{"formula": "triclinic copper manganese oxide (Cu7Mn11O24)", "sg": "P1", "xc": "r2SCAN+U", "shear modulus [GPa]": 58, "tensile modulus [GPa]": 157}
{"formula": "IrGe", "sg": "Pnma", "xc": "r2SCAN", "volume [Å³ per atom]": 15.7, "measured": "volume = 15.37 Å³/atom (diffraction)"}
{"formula": "monoclinic Li2B2O4(OH)4", "sg": "P2_1/c", "xc": "the RPA on formation and cohesion (on r2SCAN's orbitals)", "RPA cohesive energy [eV atom⁻¹]": 4.30, "formation energy in the random phase approximation [eV atom⁻¹]": -1.613}
{"formula": "tetragonal potassium sodium cobalt oxide (K2Na4Co2O5)", "sg": "P4_2/mnm", "xc": "HSE06", "theoretical energy gap [eV]": 3.31}
{"formula": "MgCrO4", "sg": "Cmcm", "xc": "HSE06", "theoretical E_g (direct) [eV]": 3.87}
{"formula": "rhombohedral potassium gold arsenide (K3Au3As2)", "sg": "R-3m", "xc": "r2SCAN+rVV10", "bulk modulus B_0 [GPa]": 29}
{"formula": "Pt3In2", "sg": "P63/mmc", "case": "(0001) surface", "xc": "r2SCAN", "work function φ [eV]": 4.78}
{"formula": "LiCaFeF6", "sg": "P-31c", "xc": "HSE06", "remark": "the magnetic order is undecided", "max. atomic moment [μB]": 4.13, "saturation magnetization [T]": 0.00, "energy of the lowest non-ferromagnetic order relative to the ferromagnetic state [meV per magnetic atom]": 0.0}